Calculated properties

DFT-PBE gives AuS<sub>2</sub>Sb [C2/c] an average first-shell bond length around the Au site of 2.665 Å.
DFT-PBEsol predicts that α-cristobalite-like CO<sub>2</sub> (ε<sub>biax</sub> = -3.6% in the (001) plane, all other strains zero) has an ε(0) of 7. As measured, unstrained CO2 (Pa-3) has a static permittivity of 2.12 (polycrystal, 96% dense, time-domain reflectometry).
DFT-r2SCAN gives Cu2ZnSnS3Se [P1] (+3.6% uniaxial strain along [010]) a lattice parameter a of 5.405 Å, a lattice parameter b of 5.685 Å, a c of 6.676 Å, a theoretical density of 4.860 g/cc, an average distance from each atom to its closest neighbor of 2.344 Å and a shortest Zn–X distance (X in the first shell) of 2.344 Å.
DFT-PBEsol predicts that GeSi<sub>3</sub> [Pmm2] (external pressure of 1 GPa) has a longest Si bond length in the first coordination shell of 2.390 Å and a ΔV/V<sub>0</sub> of -1.103 %.
GFN1-xTB (tight binding) gives CGeSi<sub>2</sub> [Pm] a volume of 17 Å^3/atom.
DFT-PBEsol gives GeO<sub>8</sub>Si<sub>2</sub>Sn [Immm] (external pressure of 12 GPa) an ε(0) of 12.
PET-OMat-S (machine-learned potential) predicts that hexagonal NNi<sub>3</sub> has a volume of 10 Å^3/atom.
DFT-PBE gives Ge<sub>4</sub>Si<sub>7</sub>Sn<sub>3</sub> [Cm] (remark: doubtful: the gap is so narrow that the bands may be inverted) a directional harmonic mean hole mass ⟨1/m<sub>h</sub>*⟩⁻¹ of 0.090 m₀.
DFT-PBE predicts that C<sub>2</sub>Co<sub>5</sub>Ta<sub>3</sub> [P4/mbm] has a max. atomic spin moment m<sub>s</sub> of 0.710 μ_B.
DFT-r2SCAN gives bcc Ag a mean Fermi speed of 14.41 10⁵ m/s.
DFT-PBEsol predicts that Al<sub>2</sub>As<sub>3</sub>Ga [P3m1] ([1-100] axis strained uniaxially by -0.8%) has a min. optical phonon freq. at Γ (imag. as negative) of 59.90 cm^-1.
DFT-PBE predicts that Al<sub>2</sub>GeO<sub>7</sub>Si [Cm] (remark: doubtful) has a directional harmonic mean hole mass ⟨1/m<sub>h</sub>*⟩⁻¹ of 1.939 m₀.
rev-vdW-DF2 predicts that MoS<sub>2</sub>Se<sub>6</sub>W<sub>3</sub> [P3m1] ([11-20] axis strained uniaxially by +1.2%) has a theoretical E<sub>g</sub>^dir of 1.110 eV.
PET-OMat-S (machine-learned potential) gives SnGe3SSe3 [Pmm2] (-0.75% uniaxial strain along [001]) a volume of 24 Å^3/atom.
DFT-PBEsol predicts that GaInP<sub>2</sub> [P3m1] (ε<sub>biax</sub> = -1.2% in the (0001) plane) has a min. optical phonon freq. at Γ (imag. as negative) of 59.69 cm^-1.
DFT-PBE gives CoO<sub>6</sub>Zn<sub>5</sub> [P3m1] (ε<sub>biax</sub> = +1% in the (0001) plane) a theoretical band gap of 0.0 eV.
PBE+D3(BJ) predicts that W2SSe3 [P3m1] (-0.75% biaxial strain in the (0001) plane) has a lattice parameter a of 3.223 Å, a c of 12.66 Å, a theoretical density of 9.282 g/cc, an average distance from each atom to its closest neighbor of 2.490 Å, a shortest S–X distance (X in the first shell) of 2.414 Å and a longest S bond length in the first coordination shell of 2.414 Å.
rev-vdW-DF2 gives C<sub>6</sub>GeSi<sub>7</sub> [R3m] a heat of formation of -0.1 eV per atom.
MACE-MPA-0 (machine-learned potential) gives AlInO<sub>3</sub> [R-3c] (remark: without LO-TO splitting) a highest Γ-point phonon frequency of 667 cm^-1.
rev-vdW-DF2 predicts that GeSb2S4 [I-4m2] has a lattice parameter a of 5.473 Å, a c of 10.81 Å, a theoretical density of 4.559 g/cc, an average distance from each atom to its closest neighbor of 2.708 Å and a minimum Ge–neighbor distance d<sub>min</sub> of 2.680 Å.
DFT-PBEsol gives KLaSe<sub>6</sub>Ti<sub>2</sub> [P4/mmm] a volume of 24 Å^3/atom.
PBE+D3(BJ) predicts that Ag<sub>2</sub>ClI [P4mm] has a mean clamped-ion dielectric constant of 5.775 and a mean long-wavelength refractive index of 2.403.
DFT-PBEsol predicts that O<sub>4</sub>SiZr [Fmmm] (remark: doubtful) has a directional harmonic mean hole mass ⟨1/m<sub>h</sub>*⟩⁻¹ of 1.868 m₀.
DFT-PBE gives GeSi4 [Cm] (-1% biaxial strain in the (100) plane) a volume of 21 Å^3/atom.